At the r²SCAN level, the PbF2 (211) surface (Fm-3m) shows a surface energy of 0.36 J/m².
According to r2SCAN+rVV10, the (011) surface of SiSeS (I212121) has a surface energy of 0.78 J/m².
According to r²SCAN, PrCoGe (P4/nmm) (treated as non-magnetic) has a volume of 20.0 Å³ per atom. Experiment gives PrCoGe (P4/nmm) a volume of 19.67 Å³/atom (diffraction).
At the GGA-PBE level, rock-salt YTe shows a ρ of 6.13 g/cm³, a decomposition energy (negative if stable) of 38 meV/atom, a cohesive energy Ec of 4.62 eV atom⁻¹ and a DOS at the Fermi level of 0.61 per eV per atom.
At the GGA-PBE level, the CsThOs4P4 (001) surface (P4/mmm) (alternative termination) shows a surface energy of 0.44 J/m².
According to HSE06+D3, YSI (Pmmn) has a calculated band gap Eg of 3.30 eV.
According to r²SCAN, NaCuZnS2 (P3m1) has a volume of 18.1 Å³ per atom.
At the r²SCAN level, Ag2SeO4 (Fddd) shows a net magnetic moment μ of 0.00 Bohr magnetons per atom.
At the an estimate of Eu²⁺'s light (r2SCAN+U ΔSCF and a learned potential's force constants, scaled to measurement) level, fluorite-type BaBr2 (Fm-3m) shows an estimated photon energy of the 5d–4f luminescence of divalent europium of 3.14 eV.
At the r²SCAN level, Ta2TcRhAs2 (P2_1/m) shows a net magnetic moment μ of 0.00 Bohr magnetons per atom.
According to r²SCAN, Li2MgCl4 (Cmmm) has a calculated minimum vertical gap between the valence and conduction bands of 6.74 eV.
At the r²SCAN level, B2 MgRh shows a volume of 14.7 Å³ per atom. When it is measured, the volume is 14.88 Å³/atom (diffraction).
According to r²SCAN, Hf2N (P-3m1) has a volume of 15.5 Å³ per atom.
According to r2SCAN+rVV10, the Th2TlC2Te2 (100) surface (P2_1/c) has an electron work function of 3.68 eV.
According to PBEsol, Si: silicon with 1 Pd and 2 H added, and 1 Si removed, in charge state −1, structure 6095af has a ΔE vs. initial structure of -1.43 eV.
According to r²SCAN, Pd2Pt3Ga (Cm) has a volume of 14.9 Å³ per atom.
At the GGA-PBE level, Ba2Sr2Cu15 (R-3m) shows a net magnetic moment μ of 0.00 Bohr magnetons per atom.
At the r²SCAN level, ScNiP (Pnma) shows a volume of 13.8 Å³ per atom.
At the r²SCAN level, SrZnF4 (Cmc21) shows a net magnetic moment μ of 0.00 Bohr magnetons per atom.
At the HSE level, RbTlF2 (P4/nmm) shows a calculated band gap Eg of 4.60 eV.
According to r²SCAN, ScZnPO (R-3m) has a formation energy per atom of -1.91 eV atom⁻¹.
According to r2SCANh, rock-salt CsH (Fm-3m) has a volume of 32.5 Å³ per atom. When it is measured, the volume is 32.40 Å³/atom (diffraction).
At the r²SCAN level, MgMnAu4Zn2 (R-3m) shows a ρ of 12.76 g/cm³, a decomposition energy (negative if stable) of 7 meV/atom, a cohesive energy Ec of 3.05 eV atom⁻¹ and a DOS at the Fermi level of 0.30 per eV per atom.
At the RPBE level, the PrRh2B2 (111) surface (Fddd) shows a RPBE activation energy for N2* dissociation of 0.93 eV, an Ea(N2(g) dissociative adsorption, RPBE) of 0.86 eV, a RPBE dissociative adsorption energy of N2 (adjacent fragments) of -1.32 eV, a RPBE transition-state energy for N2 dissociation of 0.84 eV and a RPBE molecular adsorption energy of N2 of -0.09 eV.
According to r²SCAN, alpha-Al2O3 (R-3c) has a ρ of 3.99 g/cm³, a decomposition energy (negative if stable) of -314 meV/atom and a cohesive energy Ec of 6.45 eV atom⁻¹. As measured, it has a density of 3.96 g/cm³ (α (corundum), ceramic, 99.9% pure) and a cohesive energy of 6.342 eV per atom (hexagonal, 0 K).
At the r²SCAN level, Hf4NS (P-6m2) shows a net magnetic moment μ of 0.08 Bohr magnetons per atom.
At the HSE level, ZnSb2O4 (Pbcn) shows a calculated minimum vertical gap between the valence and conduction bands of 3.50 eV.
At the r²SCAN level, Hf4Al12H (Cmmm) (treated as non-magnetic) shows a ρ of 6.34 g/cm³, a cohesive energy Ec of 4.52 eV atom⁻¹ and a DOS at the Fermi level of 0.27 per eV per atom.
According to r2SCAN+rVV10, the Pd2Pb2Ge (010) surface (Cmc2_1) has an electron work function of 4.26 eV.
According to r²SCAN, ZrPdAu (Cmcm) has a volume of 17.9 Å³ per atom.
According to r²SCAN, ZrGeSi (Cmcm) (treated as non-magnetic) has a cohesive energy Ec of 5.39 eV atom⁻¹ and a DOS at the Fermi level of 0.201 per eV per atom.
According to HSE, TlCuBeSe2 (I-4m2) has a calculated minimum vertical gap between the valence and conduction bands of 2.01 eV.